| formula | symmetry | system | theory | remark | result | measured |
|---|---|---|---|---|---|---|
| RhCu(112̄0) | P6̄m2 | 5.3 Å thin film | DFT-PBE | - | surface energy 1.96 J/m² | - |
| ordered Mg₀.₂₅Zn₀.₅Hg₀.₂₅Se | Pmm2 | - | DFT-PBE | - | shear modulus (Hill average) 19.84 GPa; Young's modulus (Hill average) 52.53 GPa; highest zone-centre vibration of the computed cell 292.7 cm⁻¹; Poisson's ratio (Hill average) 0.324; longitudinal speed of sound in a polycrystal 3.775 km/s; transverse speed of sound in a polycrystal 1.926 km/s | - |
| ordered Hf₀.₅Zr₀.₅Br₂Cl₂ | P2 | - | PBE+D3(BJ) | doubtful | electron effective mass 4.34 electron masses | - |
| chromium mononitride(112̄0) | P6̄m2 | 9.4 Å thin film | r2SCAN+rVV10 | - | density of states within about 0.2 eV of the Fermi level 0.858 states/eV per atom | - |
| ordered Sn₀.₅Ge₀.₅S₀.₅Se₀.₅ | Pm | neutral Se antisite on the S site (Se_S) (next to 3 Sn), 32-atom supercell | rev-vdW-DF2 | - | theoretical widest gap near the Fermi level 0.545 eV; theoretical gap between filled and empty levels 0.545 eV | - |
| Pt₂Sn₃(0001) | P6₃/mmc | 13.0 Å thin film | DFT (LDA) | doubtful: it includes the strain energy of another functional's geometry | surface energy 0.97 J/m² | - |
| LaSn₂Pb | P4/mmm | - | PBE+D3(BJ) | - | density of states within about 0.4 eV of the Fermi level 0.602 states/eV per atom | - |
| NiAs-type PtBi | P63/mmc | - | SevenNet-0 (machine-learned potential) | - | volume 23.7 Å³ per atom | volume 22.13 Å³/atom (diffraction) |
| VW₂CN₂(010) | Amm2 | 5.7 Å thin film | r2SCAN+rVV10 | - | work function 4.58 eV | - |
| Zr2AlC MAX phase | P63/mmc | (11-20) surface, 6.6 Å film | PET-MAD-S 1.6 (machine-learned potential) | - | surface energy 2.06 J/m² | - |
| Al₂CS(112̄0) | R3̄m | 4.8 Å thin film | DFT-PBEsol | doubtful: it includes the strain energy of another functional's geometry | surface energy 1.78 J/m² | - |
| 1T-tin(IV) selenide | - | two-dimensional structure, 3L | r2SCAN+rVV10 | - | electron affinity 5.33 eV | SnSe2 (P-3m1): electron affinity 5.18 eV (n-type) |
| zinc-blende gallium bismide(110) | - | 11.4 Å thin film | PBE+D3(BJ) | doubtful | density of states within about 0.2 eV of the Fermi level 0.056 states/eV per atom | - |
| ordered In₀.₅Ga₀.₅AlO₃ | R3 | neutral O self-interstitial (Oᵢ), 40-atom supercell | DFT-PBE | - | theoretical widest gap near the Fermi level 2.732 eV; theoretical gap between filled and empty levels 2.732 eV | - |
| MnFe₃(112̄0) | P6̄m2 | 3.7 Å thin film | DFT (LDA) | doubtful: it includes the strain energy of another functional's geometry | surface energy 4.54 J/m² | - |
| Hf₄PtCd(100) | C2/m | 11.3 Å thin film | PET-OMat-S (machine-learned potential) | - | surface energy 2.09 J/m² | - |
| GeSiN₂O | Cc | Al at the Ge position (Al_Ge), x_Al = 25% | PBE+D3 | - | net spin moment of the cell 0.963 μB; largest spin moment on one atom 0.087 μB | - |
| vacancy-ordered double perovskite rubidium hexachlorostannate(IV) | - | - | SevenNet-l3i5 (machine-learned potential) | - | volume 31.5 Å³ per atom | volume 28.94 Å³/atom (diffraction) |
| TaZrN | - | (100) film, about 8 Å thick, with Al for the outermost Zr | DFT-PBE | - | density of states within about 0.2 eV of the Fermi level 0.502 states/eV per atom | - |
| Pb₃S₂Se | P3̄m1 | - | DFT-PBEsol | doubtful: the gap is so narrow that the bands may be inverted | hole mass (harmonic mean over directions) 0.092 m_e | - |
| CoNiSi₄(101) | P4/mmm | 9.3 Å thin film | DFT-PBE | - | surface energy 1.27 J/m² | - |
| zinc-blende Si₀.₅Ge₀.₅ | - | - | GFN1-xTB (tight binding) | - | bulk modulus 76 GPa | - |
| rock-salt yttrium mononitride | - | - | DFT-PBE | - | lattice constant a 4.905 Å; density 5.794 g/cm³; mean distance to the nearest neighbour 2.452 Å; mean distance from Y to its 6 nearest neighbours 2.452 Å | a = 4.88 Å (X-ray diffraction), density 5.9 g/cm³ (cubic, theoretical (fully dense) density) |
| Li2TaNbO6 | R-3 | W substituting for Ta, 1 in 4 | optB88-vdW | doubtful: it includes the strain energy of another functional's geometry | substitution energy 3.04 eV | - |
| lutetium orthoaluminate | R32 | P at the O position (P_O) (next to 2 Al and 2 Lu), x_P = 4.17% | DFT (LDA) | - | lattice constant a 5.185 Å; lattice constant c 14.37 Å; mean distance from the doped site to its 4 nearest neighbours 2.355 Å; change in volume per atom 4.936 % | - |
| LiHg₂Bi | Fm3̄m | neutral missing Li atom (V_Li), 32-atom supercell, elemental reference states | PBE+D3 | doubtful: it includes the strain energy of another functional's geometry | formation energy 1.09 eV | - |
| rock-salt lead(II) telluride | Fm3̄m | - | DFT-HSE06 | - | theoretical band gap 1.03 eV | band gap 0.29 eV (NaCl type, at L) |
| ordered Zr₀.₂₅Ti₀.₇₅O₂ | Cmmm | - | PBE+U | - | volume 11.5 Å³ per atom | - |
| RuCuAl₂(110) | P4/mmm | 4.3 Å thin film | DFT-PBE | - | surface energy 1.64 J/m² | - |
| 2H-SiC | P63mc | neutral Si-on-C antisite, under +1.5% of biaxial strain in the (0001) plane, 36-atom cell, C-rich | revPBE+D3 | doubtful: it includes the strain energy of another functional's geometry | formation energy 4.25 eV | - |
| NbWSe₄ | P6̄m2 | Cr at the Nb position (Cr_Nb), substitution level 1/4 | DFT-HSE06 | - | net spin moment of the cell 2.819 μB; largest spin moment on one atom 2.857 μB | - |
| PtPd₃Ni₂Si₃ | Amm2 | - | MACE-MPA-0 (machine-learned potential) | - | volume 13.4 Å³ per atom | - |